Computed values

## tetragonal Pr$_2$CuS$_4$ in No. 139, at 3 GPa
PBEsol results
magnetic moment: 0.5 μB/atom

## L12 TiCo3 in Pm-3m
PW91 results
magnetic moment: 0.6 μB/atom

## tetragonal MnCo$_4$Ni$_3$ in No. 115, +3% biaxial strain in (100), no Poisson relaxation
PBEsol results
magnetic moment: 1.5 μB/atom

## tetragonal ScMn$_2$AlAs in No. 107, ferromagnetic (110) sheets with alternating magnetization
PBEsol results
magnetic moment: 0.0 μB/atom

## monoclinic NaFeSn$_2$O$_6$ in No. 15, (001) in-plane biaxial strain of -1.6%
optB88-vdW results
remark: not the ground state
magnetic moment: 0.5 μB/atom

## Ba2CoBiO6 in I4/mmm
r2SCAN results
magnetic moment: 0.0 μB/atom

## orthorhombic FeCoPtNi in No. 47, +2% biaxial strain in (001), no Poisson relaxation
PBE results
magnetic moment: 1.4 μB/atom
experiment: unstrained Fe0.25Co0.25Ni0.25Pt0.25 (alloy, Fm-3m): saturation moment per atom = 1.456 μB (50 K, isothermal magnetization curve)

## trigonal HfCrN$_2$ in No. 164
WC results
magnetic moment: 0.6 μB/atom

## Sr3VRhO6 in R-3c
r2SCAN results
magnetic moment: 0.0 μB/atom

## cubic Co in No. 225
r2SCAN results
magnetic moment: 1.9 μB/atom
experiment: saturation moment per atom = 1.7 μB (fcc, bulk phase value)

## orthorhombic Mn$_2$Cd$_2$N in No. 65
PBE results
magnetic moment: 0.0 μB/atom

## orthorhombic V$_3$Fe$_3$C$_4$ in No. 38
PBE results
magnetic moment: 0.0 μB/atom

## Y5Co2Sb in I4/mcm
PBE results
magnetic moment: 0.0 μB/atom

## cubic VMn$_2$Al in No. 221
PBE results
remark: doubtful
magnetic moment: 0.5 μB/atom
experiment: VMn2Al (L21, Fm-3m): saturation moment per atom = 0.485 μB (5 K)

## orthorhombic Fe$_4$Zr$_2$Ge$_5$ in No. 72
PBE results
magnetic moment: 0.7 μB/atom

## triclinic RuAg$_4$ in No. 2
LDA results
remark: not the ground state
magnetic moment: 0.0 μB/atom

## hexagonal LaNi$_4$C in No. 191
PBE results
magnetic moment: 0.0 μB/atom

## tetragonal Rb$_2$K$_4$Ni$_2$O$_5$ in No. 136
r2SCAN results
magnetic moment: 0.0 μB/atom

## Lu2FeAl3 in R-3m
LDA results
magnetic moment: 0.3 μB/atom

## tetragonal FePt$_2$Ni$_5$ in No. 123, (001) in-plane biaxial strain of -0.75%
PBEsol results
magnetic moment: 0.8 μB/atom

## orthorhombic CuCd$_2$ZnO$_4$ in No. 38
PW91 results
magnetic moment: 0.1 μB/atom

## orthorhombic Mn$_2$Mo$_2$O$_7$ in No. 43
PBE+U results
magnetic moment: 0.7 μB/atom

## tetragonal Sr$_2$Fe$_2$O$_5$ in No. 123
PBE results
magnetic moment: 0.8 μB/atom

## Co4MgGe in P-6m2, at 5 GPa
LDA results
magnetic moment: 0.5 μB/atom